cobalt ruthenium phosphide (CoRuP$_2$) (Pmn2$_1$, no. 31) was studied in r2SCAN meta-GGA, where its average volume per atom equals 12.5 Å³/atom. Within r2SCAN meta-GGA, cesium rubidium lead silicide (CsRbPbSi) (I4$_1$/a, no. 88) is found to have an average volume per atom of 41.1 Å³/atom. WBO3 (C2/c) was studied in r²SCAN+U, where its average volume per atom equals 9.1 Å³/atom. Within r2SCAN meta-GGA, copper aluminum telluride (CuAlTe$_2$) (I-42d, no. 122) is found to have an average volume per atom of 27.6 Å³/atom. BiNbO4 (P2/c) was studied in r2SCAN meta-GGA, where its average volume per atom equals 13.2 Å³/atom. Experimentally, BiNbO4 (P-1) has a volume of 13.55 Å³/atom (diffraction). Within r2SCAN meta-GGA, NaSnSi$_2$As$_3$ (P6$_3$, no. 173) is found to have an average volume per atom of 23.1 Å³/atom. Within r²SCAN+rVV10, Si$_3$O$_6$At (C2/m, no. 12) is found to have an average volume per atom of 16.6 Å³/atom. Within r²SCAN+rVV10, FrPbF3 (R3m) is found to have an average volume per atom of 22.2 Å³/atom. Within r2SCAN meta-GGA, Al$_4$Si$_3$O$_{12}$ (I-42d, no. 122) is found to have an average volume per atom of 9.3 Å³/atom. ordered GeTe$_{0.5}$Se$_{0.5}$ (R3m, no. 160) was studied in rev-vdW-DF2, where its average volume per atom equals 25.4 Å³/atom. Within r2SCAN meta-GGA, Ca3La2C10 (Immm) is found to have an average volume per atom of 16.4 Å³/atom. Within r2SCAN meta-GGA, Sr$_2$Fe$_3$O$_3$Se$_2$ (Pbam, no. 55) is found to have an average volume per atom of 15.8 Å³/atom. Within r²SCAN+rVV10, CsGe2Cl5 (Pmn21) is found to have an average volume per atom of 30.4 Å³/atom. iron gold aluminum oxide (FeAu$_2$AlO$_4$) (C2/m, no. 12) was studied in r²SCAN+U, where its average volume per atom equals 11.8 Å³/atom. Within r2SCAN meta-GGA, scandium titanium oxide (Sc$_2$Ti$_5$O$_{13}$) (C2/c, no. 15) is found to have an average volume per atom of 10.7 Å³/atom. AlTi(BO3)2 (R-3) was studied in r²SCAN+U, where its average volume per atom equals 8.7 Å³/atom. TaF3 (Pm-3m) was studied in r²SCAN+rVV10, where its average volume per atom equals 17.5 Å³/atom. Within r²SCANh, sodium indium iridium sulfide (Na$_2$InIrS$_4$) (R-3m, no. 166) is found to have an average volume per atom of 19.2 Å³/atom. Within r2SCAN meta-GGA, zircon LuVO$_4$ is found to have an average volume per atom of 12.8 Å³/atom. Experiment gives LuVO4 (I41/amd) a volume of 12.80 Å³/atom (298 K, diffraction). Within r2SCAN meta-GGA, YZr3B8 (P6/mmm) is found to have an average volume per atom of 10.7 Å³/atom. YSiBr$_5$ (P2$_1$/m, no. 11) was studied in r2SCAN meta-GGA, where its average volume per atom equals 37.0 Å³/atom. Within r2SCAN meta-GGA, the La-Pd-Au compound LaPd$_4$Au (F-43m, no. 216) is found to have an average volume per atom of 18.3 Å³/atom. Within r2SCAN meta-GGA, lead scandium sulfide (PbSc$_2$S$_4$) (Pnma, no. 62) is found to have an average volume per atom of 21.7 Å³/atom. Measurements on it find a volume of 21.40 Å³/atom (diffraction). Within r2SCAN meta-GGA, BiGeTe$_4$ (P-3m1, no. 164) is found to have an average volume per atom of 32.8 Å³/atom. potassium cadmium vanadium sulfide (K$_6$Cd$_3$V$_4$S$_{16}$) (I-43d, no. 220) was studied in r2SCAN meta-GGA, where its average volume per atom equals 26.8 Å³/atom. In2Si2O7 (P21/c) was studied in r²SCANh, where its average volume per atom equals 11.8 Å³/atom. As measured, In2Si2O7 (C2/m) has a volume of 11.89 Å³/atom (300 K, diffraction). ruthenium zinc silicide (Ru$_4$ZnSi$_3$) (P4/mmm, no. 123) was studied in r2SCAN meta-GGA, where its average volume per atom equals 12.5 Å³/atom. Within r2SCAN meta-GGA, calcium hafnium oxide (Ca$_2$Hf$_3$O$_8$) (R-3m, no. 166) is found to have an average volume per atom of 14.2 Å³/atom. Cs$_2$OTe$_2$ (Cc, no. 9) was studied in r²SCAN+rVV10, where its average volume per atom equals 38.2 Å³/atom. Within r2SCAN meta-GGA, the Ti-W-Re compound TiW$_3$Re$_4$ (Im-3m, no. 229) is found to have an average volume per atom of 15.2 Å³/atom. magnesium iron arsenide (MgFe$_2$As$_2$) (P2/c, no. 13) was studied in r2SCAN meta-GGA, where its average volume per atom equals 17.8 Å³/atom. Within r2SCAN meta-GGA, LiSc2InS4 (R-3m) is found to have an average volume per atom of 20.2 Å³/atom.